Simulation summary

Experiment gives ZnSrO2 (Pnma) a volume of 13.90 Å³/atom (diffraction). Calculations on ZnSrO2 (P3121) with rigid-ion Morse (force field) yield a volume of 15 Å³/atom.
With SevenNet-l3i5 (machine-learned potential), we obtain for CuBa2LiO4 (P4/mmm) a shear modulus (Hill average) of 40.65 GPa, a Young's modulus (Hill average) of 103.1 GPa, an elastic constant C11 of 173.4 GPa, an elastic constant C12 of 31.08 GPa, an elastic constant C13 of 30.73 GPa and an elastic constant C33 of 140.2 GPa.
Calculations on Ga3Rh2Ru (P4/mmm) with r²SCAN yield a volume of 13 Å³/atom.
With r²SCAN, we obtain for ZrMo3C2N2 (Pmmm) (on the lattice of ZrNb3C2N2) a mean distance to the nearest neighbour of 2.215 Å and a mean distance from the Mo site to its 6 nearest neighbours of 2.241 Å.